| compound | space group | case | lab value | method | remark | result |
|---|---|---|---|---|---|---|
| ordered In₀.₇₅Ga₀.₂₅S | I4̄2m, #121 | - | - | PET-MAD-S 1.6 (machine-learned potential) | - | formation energy -0.6 eV atom⁻¹ |
| IrSSb | Pmn2₁, #31 | - | IrSSb (Pca21): volume = 18.23 Å³/atom (diffraction) | LDA | - | atomic volume 19 A^3/atom |
| ordered Ge₀.₇₅Si₀.₂₅ | Pmn2₁, #31 | - | - | GW (G₀W₀@PBE) | - | calculated Eg 0.6 eV |
| MgGeN2 | P3m1 | - | - | LDA (VWN) | doubtful: the gap is so narrow that the bands may be inverted | electron band mass 0.12 m_e |
| HfMoN₂ | P3̄m1, #164 | - | - | MACE-MPA-0 (machine-learned potential) | - | bulk modulus B 260 GPa |
| La₃NbO₇ | Cmcm, #63 | - | - | PBE0@PBE | - | calculated smallest direct gap 5.562 eV |
| Ruddlesden-Popper Sr2SnO4 | I4/mmm | -1.2% biaxial strain in the (100) plane | unstrained Sr2SnO4 (K2MgF4 type, I4/mmm): a = 4.037, c = 12.53 Å | PBEsol | - | c 12.40 angstrom; crystal density 5.834 g/cm3; mean nearest-neighbour (NN) spacing 2.122 angstrom; minimum distance from Sr to its nearest neighbors 2.348 angstrom; distance from Sr to its farthest first-shell neighbor 2.348 angstrom; out-of-plane strain ε⊥ for the (100) orientation 0.683 % |
| lead(II) selenite | - | two-dimensional crystal, +1.5% in-plane biaxial strain | - | WC | - | hole effective mass mh* harmonically averaged over directions 2.343 m_e |